First-principles data

* BiSbO4 [P-1]: DFT-HSE06 computed minimum direct energy gap 3.42 eV, computed band gap in the presence of spin-orbit coupling 3.29 eV
* Zr2ON2 [Ibca]: r2SCAN+rVV10 pressure coefficient of the mean refractive index -0.05 10⁻³ per GPa, maximum stress-optic constant C 7.33 per TPa, maximum acousto-optic figure of merit M_2 for longitudinal waves 1.35 10⁻¹⁵ s³/kg, Brillouin figure (n⁷p²/ρv)_max 57.0 10⁻⁹ m² s/kg
* As2SeS2 [R-3m], (11-26)-oriented surface: r2SCAN+rVV10 (remark: perhaps lowered by a distortion) surface energy σ 0.18 J m⁻²
* NiV2O6 [P21/c]: r2SCAN+U highest magnetic moment on any atom 1.65 Bohr magnetons, μ_0M_s 0.00 T, ferromagnetic stabilization energy relative to the lowest competing magnetic order -2 meV per magnetic atom
* Mg2SbN3 [C2/m], temperature: 300, grain: 20: Boltzmann equation in r2SCAN average lattice thermal conductivity at 300 K from the Boltzmann transport equation with r2SCAN 14.14 W/(m·K), minimum principal component of κ_ph(300 K) from the BTE at the r²SCAN level 12.87 W/(m·K), κ_ph anisotropy ratio (max/min, 300 K, r2SCAN-BTE) 1.17, r2SCAN BTE mode-averaged phonon linewidth normalized by frequency at 300 K 1.44 %, average lattice thermal conductivity at 300 K for a grain size of 20 nm (r2SCAN) 4.05 W/(m·K)
* Pb2B2O5 [P21/c]: r2SCAN+rVV10 ΔE_f -2.06 eV per atom
* PuNi4 [C2/m]: DFT-r2SCAN bulk modulus B_0 153 GPa
* Hf2ZrSi2 [P4/mbm]: DFT-r2SCAN root-mean-square band velocity at E_F 3.73 10⁵ m/s, plasma frequency for light polarized along a 3.50 eV, plasma frequency along the b axis 3.50 eV, plasma frequency for light polarized along c 4.10 eV
* Hf3IrN [Cmcm]: DFT-r2SCAN D_calc 15.16 g/cm³, energy relative to competing phases -9 meV/atom, cohesive energy of the solid 7.56 eV per atom, D(E_F) 0.37 per eV per atom
* HfTaAlC [P63mc]: isotropic Eliashberg theory in r2SCAN isotropic Eliashberg T_c (r2SCAN) 0.0 K
* Co3Sn2 [Pnma]: DFT-PBEsol cell volume per atom 14.3 A^3/atom
* PON [Cc]: DFT-HSE06 computed band-gap energy 6.71 eV
* BaFeO4 [I41/a]: DFT-r2SCAN cell volume per atom 15.4 A^3/atom [measured: BaFeO4 (Pnma): volume = 15.08 Å³/atom (diffraction)]
* La6WO12 [R-3]: Boltzmann equation in r2SCAN coherence fraction κ_C/(κ_P + κ_C) at 300 K from r2SCAN BTE calculations 11.34 %, κ_ph anisotropy ratio (max/min, 300 K, r2SCAN-BTE) 1.32, minimum principal component of κ_ph(300 K) from the BTE at the r²SCAN level 3.36 W/(m·K), mode-averaged phonon linewidth normalized by frequency at 300 K with the r2SCAN meta-GGA 2.7 %, isotropic average of the lattice thermal conductivity at 300 K at the r2SCAN level 3.72 W/(m·K)
* Rb2Ag3In [Pmma]: r2SCAN, from the Fermi surface average plasma frequency 2.12 eV
* La5Zn2O2 [Ima2]: r2SCAN+rVV10 bulk modulus B_0 59 GPa
* Y5Pd2Al3 [Cmcm]: DFT-r2SCAN net spin moment 0.00 μB/atom
* Sr3GeO5 [I4cm]: r2SCAN, of the electrons alone, at long wavelengths Δn 0.017, n 1.848
* Ag3SnP7 [P21/m]: DFT-r2SCAN net spin moment 0.00 μB/atom
* Cu2BeGeSe4 [I-4]: r2SCAN with independent particles and HSE06's gap, where absorption reaches 1 per μm (remark: by direct transitions alone, 0.17 eV above the indirect gap) optical absorption edge taken at α = 1 μm⁻¹ 1.70 eV
* Zr2TaC2 [P-3m1]: DFT-r2SCAN computed band-gap energy 0.00 eV
* antifluorite Na2O: DFT-r2SCAN ion-clamped dielectric constant (r²SCAN) 2.85
* Ti3Ni4Zn [R-3m], (01-18) surface: DFT-r2SCAN E_vac − E_F 4.17 eV
* Sn3O4 [P21/c]: DFT-HSE06 ΔE_f -1.43 eV per atom